Computed values

HSE06 predicts that CeMgSbN in P4/nmm has a computed min. direct gap of 0.77 eV. r2SCAN+rVV10, for the best-conducting or the mean polarisation predicts that In4S5 in C2/m, #12 has a lowest plasmon energy for the electric field along the most conductive direction or averaged over directions of 1.84 eV. r²SCAN gives ScAsTe in Pnma, #62 an E_f of -1.1 eV atom⁻¹. r2SCANh predicts that BaNbO2N in P4mm, #99 has a computed band gap Eg of 2.6 eV. When BaNbO2N (alloy, Pm-3m) is measured, the band gap is 1.8 eV (optical absorption edge). r2SCAN+rVV10 gives cadmium diphosphide in P43212, #96 a theoretical density of 4.80 g/cc, a signed distance to the hull of all other phases (positive above) of 106 meV atom⁻¹ and a cohesive energy (E_coh) of 2.88 eV atom⁻¹. As measured, CdP2 (α, Pna21) has a density of 4.18 g/cm³ (single crystal, X-ray). HSE06 predicts that α-bismuth tantalate has an ε∞ of 4.94, a frequency of the lowest Γ-point optical mode of 37 1/cm and a highest phonon frequency at Γ with the non-analytical term correction of 916 1/cm. r²SCAN predicts that RhTiSbO6 in P42nm has an incompressibility of 230 GPa. r²SCAN predicts that Al3CrO6 in R3, #146 has a net spin moment of 0.0 μB/atom.